Simulation summary

Q: What does r²SCAN give for PdAu2Zn2 (R-3m)?
A: The atomic volume is 15 Å³/atom.

Q: What does LDA give for Ti2Ta5W (C2) (remark: doubtful: it includes the strain energy of another functional's geometry)?
A: The TiW3–TiTa3 mixing energy (Immm endmembers as reference) is -13.89 meV per atom.

Task: estimate the optB88-vdW result for VRhZn (P4/nmm) (-3% (001) biaxial strain) (remark: doubtful: the average over energy may be far from the value at the Fermi level itself, and can even change the other way).
Answer: density of states N(E) averaged over approximately EF ± 0.2 eV 0.754 states/eV per atom

Task: estimate the LDA result for FeCoNi2 (P4/mmm) (+1% (001) biaxial strain).
Answer: density of states N(E) averaged over approximately EF ± 0.2 eV 0.878 states/eV per atom, ⟨vF⟩ 2.940 10⁵ m/s, DOS spin polarization near EF -44.83 %, largest local magnetic moment (spin contribution) 2.540 μB, strain energy Es 2.264 meV per atom and average in-plane stress (tensile positive) 3.311 GPa

Task: estimate the r²SCAN result for PdSn2 (Fm-3m) (+3% uniaxial deformation along [001]).
Answer: lowest q = 0 optical phonon frequency ν_opt (minus sign if imaginary) 113.4 cm-1

Q: What does r²SCAN give for Co4Al3GaGe4 (I4mm)?
A: The lowest q = 0 optical phonon frequency ν_opt (minus sign if imaginary) is 123.0 cm-1.

Q: What does PET-OMat-S (machine-learned potential) give for BaPt2Cd (R-3m)?
A: The atomic volume is 27 Å³/atom.

Task: estimate the r²SCAN result for RbInO2 (R-3m).
Answer: lowest q = 0 optical phonon frequency ν_opt (minus sign if imaginary) 80.13 cm-1, direction-averaged optical dielectric constant 3.752, long-wavelength index of refraction (isotropic average) 1.937 and Δn (ne − no) -0.133

Task: estimate the r²SCAN result for InAlP2 (I-42d) (+1.5% (001) biaxial strain).
Answer: lowest q = 0 optical phonon frequency ν_opt (minus sign if imaginary) 87.48 cm-1

Q: What does HSE give for MgLu2Zn (P4/mmm)?
A: The computed Eg is 0.0 eV.

Task: estimate the HSE result for SrAg2PbS4 (I-42m) (-0.75% uniaxial deformation along [100]) (remark: doubtful: the cells may differ in a second way, such as a distortion that only some of them made, so their differences needn't come from the stated change).
Answer: atomic volume 24 Å³/atom

Task: estimate the r²SCAN result for Au3Cu5 (Cmmm) (+2.4% biaxial strain in the (001) plane).
Answer: density of states N(E) averaged over approximately EF ± 0.2 eV 0.254 states/eV per atom, strain energy Es 5.409 meV per atom and average in-plane stress (tensile positive) 2.136 GPa

Q: What does r²SCAN give for Ca4Al3GaO10 (C2/m)?
A: The atomic volume is 12 Å³/atom.

Task: estimate the HSE result for Ca2ScAgO4 (P4/mmm).
Answer: crystal density 3.808 g cm⁻³, mean nearest-neighbour distance 2.131 Å, lattice parameter along the a axis 3.948 Å, length of lattice vector c 8.309 Å and average nearest-neighbor distance at the 8-coordinate Ca site 2.695 Å

Q: What does GGA-PBEsol give for CsRbLi2I4 (Imm2) (remark: doubtful)?
A: The hole effective mass (harmonic mean over directions) is 0.865 mₑ.

Task: estimate the HSE result for HfTaTi2N4 (Pmmm).
Answer: density of states N(E) averaged over approximately EF ± 0.2 eV 0.350 states/eV per atom

Task: estimate the PBEsol+D3(BJ) result for Cu3Zn2Al (Cmmm) (in the Au3Zn2Al lattice).
Answer: density of states N(E) averaged over approximately EF ± 0.2 eV 0.239 states/eV per atom

Task: estimate the r2SCAN+rVV10 result for HfZrTiS6 (Cm) (remark: doubtful: it includes the strain energy of another functional's geometry).
Answer: enthalpy of formation -1.8 eV atom⁻¹

Task: estimate the HSE06+D3 result for HfRuI6 (P-31m) (+1.5% (0001) biaxial strain).
Answer: computed Eg 2.4 eV

Task: estimate the PET-OMAD-S (machine-learned potential) result for MgCuP (F-43m) (remark: without LO-TO splitting).
Answer: highest-frequency Γ mode without LO–TO splitting 331 cm-1

Task: estimate the LDA result for HfNbPtSe6 (P3m1) (remark: doubtful: it includes the strain energy of another functional's geometry).
Answer: enthalpy of formation -0.8 eV atom⁻¹

Task: estimate the GGA-PBEsol result for Ta6O (C2/m) (-1.2% (001) biaxial strain).
Answer: density of states N(E) averaged over approximately EF ± 0.2 eV 0.523 states/eV per atom, strain energy Es 5.046 meV per atom and average in-plane stress (tensile positive) -4.234 GPa

Q: What does GGA-PBEsol give for TaNb2SiC4 (P3m1)?
A: The lowest q = 0 optical phonon frequency ν_opt (minus sign if imaginary) is 66.68 cm-1.

Task: estimate the MS1 result for CaLaNi2As2 (P-3m1).
Answer: density of states N(E) averaged over approximately EF ± 0.2 eV 0.367 states/eV per atom

Task: estimate the MACE-MPA-0 (machine-learned potential) result for ScRh3 (P63/mmc).
Answer: incompressibility 176 GPa

Q: What does GGA-PBEsol give for TaRh (P4/mmm)?
A: The atomic volume is 15 Å³/atom.

Q: What does PBEsol+DMFT give for WVSi2 (P-6m2)?
A: The maximum long-time d-shell magnetic moment in the paramagnetic phase is 0.263 μB, the maximum instantaneous local moment of a d shell is 1.896 μB and the quasiparticle mass renormalization is 1.198.

Task: estimate the HSE result for SnZnS2 (R3m) (remark: doubtful: it includes the strain energy of another functional's geometry).
Answer: enthalpy of formation -0.5 eV atom⁻¹

Measurements on CaGa2Al2 (I4/mmm) find a volume of 20.16 Å³/atom (diffraction).
Task: estimate the HSE result for CaGa2Al2 (P4/nmm).
Answer: atomic volume 20 Å³/atom

Q: What does r²SCAN give for CaRh3Ga2 (P6/mmm)?
A: The orientationally averaged unscreened plasma frequency is 5.299 eV, the intraband plasma energy for polarisation parallel to the basal plane is 3.429 eV, the Drude ħω_p (c-axis component) is 7.793 eV, the ρ0λ averaged over transport directions is 12.03 10⁻¹⁶ Ω m², the in-plane ρ0 × λ (⊥ c) is 22.92 10⁻¹⁶ Ω m² and the ρλ product along [001] is 6.168 10⁻¹⁶ Ω m².

Task: estimate the PBEsol+D3 result for Ba2CdTe2F2 (P-4m2) (in the Ba2ZnTe2F2 lattice).
Answer: computed Eg 2.0 eV

Task: estimate the GGA-PBEsol result for CaCo2O6 (P-31m) (in the CaIr2O6 lattice).
Answer: lowest q = 0 optical phonon frequency ν_opt (minus sign if imaginary) 133.7 cm-1